First-principles data

Within HSE06, ZnCd₂HgSe₄ (Cm, #8) is found to have a calculated band gap Eg of 1.13 eV.
BiTeF (P6₃mc, #186) was studied in DD-PBE0, where its calculated band gap Eg equals 1.82 eV.
SrMgGe (Pnma) was studied in mBJ, where its calculated band gap Eg equals 0.33 eV.
ZrO2 (Pca21) (+3.6% shear strain between [001] and [010]) was studied in BLYP, where its calculated band gap Eg equals 3.68 eV. Experiment gives unstrained ZrO2 (phase not stated) a band gap of 5.8 eV.
ZnY2GeO6 (R-3) was studied in QSGW, where its calculated band gap Eg equals 7.13 eV.
AgCo₂BO₄ (I4̄2m, #121) was studied in HSE12 (remark: not the ground state), where its calculated band gap Eg equals 2.74 eV.
Within HSE06, RbLi2AsBr6 (R-3) is found to have a calculated band gap Eg of 3.93 eV.
Within PBEsol, RbCd2BO3Br2 (R32) is found to have a calculated band gap Eg of 2.55 eV.
Within HSE03, HfVSn (I4/mmm) is found to have a calculated band gap Eg of 0.00 eV.
Within r²SCAN+D3(BJ), ordered Hf₀.₂₅Zr₀.₇₅F₂ (R3m, #160) is found to have a calculated band gap Eg of 1.74 eV.
Within r2SCAN, Cu₃Al₂ (I4/mmm, #139) is found to have a calculated band gap Eg of 0.00 eV. In experiments on Cu3Al2 (δ), the band gap is 0 eV (metallic, no gap).
Ta₃Nb₃As₃Sb₂P (C2, #5) (under 6 GPa pressure) was studied in HSE06, where its calculated band gap Eg equals 0.00 eV.
TiNbRh₄Al₂ (Pmm2, #25) was studied in r2SCAN, where its calculated band gap Eg equals 0.00 eV.
Within HSE06, BAl₂P₂As (I4̄m2, #119) is found to have a calculated band gap Eg of 1.49 eV.
Within HSE12, CuPt-ordered GaAs₀.₅P₀.₅ is found to have a calculated band gap Eg of 2.13 eV. In the lab, GaAs0.5P0.5 (alloy, F-43m) shows a band gap of 2.0 eV (300 K).
Within r2SCAN, As₂Te₅ (Fdd2, #43) (remark: doubtful: it relaxed to a cell whose proportions differ from the given one's by over 8%) is found to have a calculated band gap Eg of 1.19 eV.